The (100) surface of cubic K₃Al₂As₃ (space group F4̄3m) (another cut) was studied in r2SCAN+rVV10, where its specific surface energy equals 0.37 J m⁻².
tetragonal BiTh₂N₂ (space group I4/mmm) was studied in DFT-PBE, where its V/N equals 23.5 Å³ per atom. When BiTh2N2 (I4/mmm) is measured, the volume is 22.62 Å³/atom (diffraction).
The (11-1) surface of CdTeO4 (space group P21/c) was studied in r2SCAN+rVV10, where its specific surface energy equals 1.28 J m⁻².
Within r2SCAN+rVV10, the (010) surface of monoclinic TlSn₂F₅ (space group P2₁/m) (against: Si) is found to have an ionization energy (IE) calculated with a semilocal XC functional of 5.97 eV and an electron affinity (semilocal DFT) of 2.61 eV.
Within DFT (r2SCAN), tetragonal MgBeC (space group P4/nmm) is found to have a calculated density of 2.77 g/cc and a cohesive energy of 4.33 eV atom⁻¹.
tetragonal Be₂SiS₄ (space group I4̄) was studied in DFT (r2SCAN), where its total magnetic moment per atom equals 0.00 μ_B/atom.
Within DFT (r2SCAN), cubic CdAl₂Se₄ (space group Fd3̄m) is found to have a calculated density of 4.99 g/cc, an energy above the convex hull of competing phases of 58 meV/atom and a cohesive energy of 3.54 eV atom⁻¹. As measured, it has a density of 5.13 g/cm³ (spinel, metastable high-pressure phase, X-ray density).
Within hybrid DFT (HSE06), monoclinic Zn₃Be₂Te₄Se (space group C2) is found to have a calculated minimum direct band gap of 2.91 eV, a calculated density of 5.36 g/cc and an energy above the convex hull of competing phases of 48 meV/atom.
Within DD-RSH-CAM, monoclinic KAs₄O₆F (space group C2/m) is found to have a calculated electronic band gap from the dielectric-dependent range-separated hybrid DD-RSH-CAM of 5.78 eV.
Within our DFT code (PBEsol), InAs: InAs with 4 As added, in charge state +1, structure e4f3e6 is found to have an energy change from the start of 0.02 eV.
cubic YScNi₂ (space group Fm3̄m) was studied in DFT-PBE, where its formation energy from the elements equals -0.41 eV atom⁻¹.
The (010) surface of orthorhombic CeRh (space group Cmcm) was studied in DFT-PBE, where its vacuum work function equals 2.83 eV.
Si: the Si(001) surface with 2 B and 4 H added, structure b34639 was studied in our DFT code (PBEsol), where its energy change from the start equals -3.99 eV.
rhombohedral ThZnAsN (space group R3̄m) was studied in HSE06+D3, where its calculated energy gap equals 1.40 eV.
Within DFT (r2SCAN), the (0001) surface of hexagonal Ho₅Ir₃ (space group P6₃/mcm) (another cut) is found to have a vacuum work function of 2.96 eV.
monoclinic Y(TeO₃)F (space group P2₁/m) was studied in r2SCAN+rVV10, where its electron effective mass for density of states calculations equals 1.63 m_e, its electron effective mass in the lightest direction equals 1.01 m_e, its largest principal value of the conduction-band effective mass tensor equals 3.93 m_e, its energy separation to the next conduction band at the CBM equals 1.87 eV, its hole DOS mass equals 5.76 m_e and its lowest hole effective mass in any crystal direction equals 0.83 m_e.
Within RPBE, the (001) surface of tetragonal CaNi₂Ge₂ (space group I4/mmm) is found to have a DFT (RPBE) adsorption energy for H* of -0.06 eV, a DFT (RPBE) adsorption energy for N* of 0.17 eV and a RPBE adsorption energy of H relative to that of N of -0.22 eV.
Within our DFT code (LDA, rigid bands), H/Ge₄/H at an electron density of 4.5×10¹² cm⁻² is found to have an electric-field-induced change in Eg of -25 meV, an applied gate bias of 0.727 V and a capacitance-equivalent thickness t_CET of 2.31 nm.
Within the study of doping limits (r2SCAN, against HSE06's band edges), cubic Ba₂OsH₆ (space group Fm3̄m) is found to have a p-type Fermi level limit above Ev of 0.50 eV and an n-type doping limit below the conduction band minimum of -0.34 eV.
monoclinic MgSnI₄ (space group C2/m) was studied in r2SCAN+rVV10, where its calculated density equals 4.78 g/cc, its energy above the convex hull of competing phases equals 15 meV/atom and its cohesive energy equals 2.71 eV atom⁻¹.
Within VASP (PBE), Au in Ir at 800 °C and +1.5 GPa (remark: positive pressure is hydrostatic tension) is found to have an exchange barrier Eex of 1.13 eV, an attempt rate of 2.34 THz, a solute diffusion activation energy of 3.68 eV and a base-10 logarithm of the solute diffusivity D in cm²/s of -19.63.
a layer of sphalerite-structure AlN 20 micrometres thick containing 2 × 10¹⁵ dopants per cubic centimetre was studied in Band-to-band tunnelling model with HSE06 gap and PBE momentum matrix elements, where its log10(J_tunnel) at VBR equals -18.5 A/cm².
Within DFT (r2SCAN), Si in Ge(001) at +1% strain under Te at Δμ = −0.08 eV is found to have an excess surface free energy per unit area of 0.232 J m⁻², a threshold chemical potential for clearing of -0.914 eV, a distance in chemical potential to a phase boundary of 0.83 eV and a seg. energy of -0.111 eV.
tetragonal Ir₅In₂Ga₄ (space group I4/mmm) was studied in DFT (r2SCAN), where its calculated density equals 14.38 g/cc, its cohesive energy equals 5.05 eV atom⁻¹ and its total DOS at the Fermi energy equals 0.22 per eV per atom.
orthorhombic AcPd₂B (space group Cmcm) was studied in DFT (r2SCAN), where its V/N equals 20.8 Å³ per atom.
tetragonal CdIn₂Te₂O₁₀ (space group P4₂/mnm) was studied in HSE06+D3, where its total magnetic moment per atom equals 0.00 μ_B/atom.
the NV⁻ center in 3C-SiC with one side and one back C atom under (+2, +2, 0)% strain was studied in PBE spin-spin tensor, where its fine-structure parameter D equals 1893 MHz and its E equals 868 MHz.
Within r2SCAN+rVV10, trigonal Ca₃Pb₂Bi₂O₁₂ (space group P3̄1c) is found to have a formation energy from the elements of -1.78 eV atom⁻¹.
Within DFT (r2SCAN), Cs2Pd3Hg4Bi (space group R-3m) (no spin) is found to have a calculated density of 8.97 g/cc, a cohesive energy of 2.06 eV atom⁻¹ and a total DOS at the Fermi energy of 0.55 per eV per atom.
orthorhombic HfSi₂ (space group Pmmn) was studied in DFT (r2SCAN), where its Wulff-averaged surface energy equals 1.55 J m⁻², its equilibrium morphology flatness equals 1.17, its equilibrium crystal shape (ECS) elongation equals 1.14 and its E_form (5 nm NP) equals -0.314 eV atom⁻¹.
PaUAs4 (space group Pmma) was studied in DFT (r2SCAN), where its formation energy from the elements equals -0.98 eV atom⁻¹.
rhombohedral Ba₆TeO₆(O₂)₃ (space group R3̄) was studied in DFT (r2SCAN), where its V/N equals 18.4 Å³ per atom.